Simulation summary

Be6TeSe5 (space group Cm) was studied in DFT-LDA, where its cell volume per atom equals 17.3 Å3/atom.

Pt2GeSi (space group Pmn21) was studied in PET-MAD-S 1.6 (machine-learned potential), where its cell volume per atom equals 15.8 Å3/atom.

Within PET-OMAD-S (machine-learned potential), Ru3Rh (space group Pm-3m) is found to have a cell volume per atom of 13.4 Å3/atom.

Cs2InAlBrCl5 (space group I4mm) was studied in SevenNet-0+D3(BJ) (machine-learned potential), where its cell volume per atom equals 31.5 Å3/atom.

CsCl-type IrAl was studied in SevenNet-0 (machine-learned potential), where its cell volume per atom equals 13.8 Å3/atom.

L12 CuNi3 was studied in DFT (PBEsol), where its cell volume per atom equals 10.6 Å3/atom.

Within DFT (PBE), Cd2SeTe (space group P3m1) is found to have a cell volume per atom of 32.7 Å3/atom.

HgZnSeTe (space group R3m) was studied in DFT (PBEsol), where its cell volume per atom equals 28.2 Å3/atom.

Within DFT (r2SCAN), SnSi2CGe2 (space group Cm) is found to have a cell volume per atom of 19.2 Å3/atom.

Within DFT (PBEsol), fcc titanium is found to have a cell volume per atom of 16.7 Å3/atom. Experimentally, Ti (P63/mmc) has a volume of 17.64 Å³/atom (diffraction).

Within PET-OMat-S (machine-learned potential), Al3InN4 (space group Pm-3m) is found to have a cell volume per atom of 9.8 Å3/atom.

Li4C2PN3 (space group Amm2) was studied in MACE-MPA-0 (machine-learned potential), where its cell volume per atom equals 13.5 Å3/atom.

Within SevenNet-l3i5+D3(BJ) (machine-learned potential), w-indium mononitride is found to have a cell volume per atom of 15.8 Å3/atom. In experiments on it, the volume is 15.39 Å³/atom (diffraction).

Within SevenNet-0+D3(BJ) (machine-learned potential), 1T-hafnium(IV) selenide is found to have a cell volume per atom of 24.1 Å3/atom.

diantimony triselenide (space group Pnma) was studied in PET-OMAD-S+D3(BJ) (machine-learned potential), where its cell volume per atom equals 24.6 Å3/atom. In the lab, it shows a volume of 27.09 Å³/atom (diffraction).

cubic double perovskite Ba2ScTaO6 was studied in DFT (PBE), where its cell volume per atom equals 14.3 Å3/atom.

Within PET-OMat-S (machine-learned potential), ZnNiCr4Se8 (space group F-43m) is found to have a cell volume per atom of 20.4 Å3/atom.

Within MACE-MPA-0 (machine-learned potential), ScGaBi2O6 (space group R3) is found to have a cell volume per atom of 13.5 Å3/atom.

hexagonal lanthanum sesquioxide was studied in MACE-MPA-0+D3(BJ) (machine-learned potential), where its cell volume per atom equals 16.1 Å3/atom. Experimentally, La2O3 (Ia-3) has a volume of 18.62 Å³/atom (diffraction).

Within PET-MAD-S 1.6 (machine-learned potential), Cu (space group Fm-3m) is found to have a cell volume per atom of 11.5 Å3/atom. In the lab, it shows a volume of 11.81 Å³/atom (diffraction).

HfSnC2 (space group Cm) was studied in DFT (PBEsol), where its cell volume per atom equals 16.1 Å3/atom.

Within PET-OMat-S (machine-learned potential), CoPtGeSi (space group Pmn21) is found to have a cell volume per atom of 14.4 Å3/atom.

BC8 germanium was studied in DFT (PBE), where its cell volume per atom equals 22.0 Å3/atom. Measurements on Ge (Fd-3m) find a volume of 22.63 Å³/atom (298 K, diffraction).

Ge2SSe (space group Pmc21) was studied in rev-vdW-DF2, where its cell volume per atom equals 22.3 Å3/atom.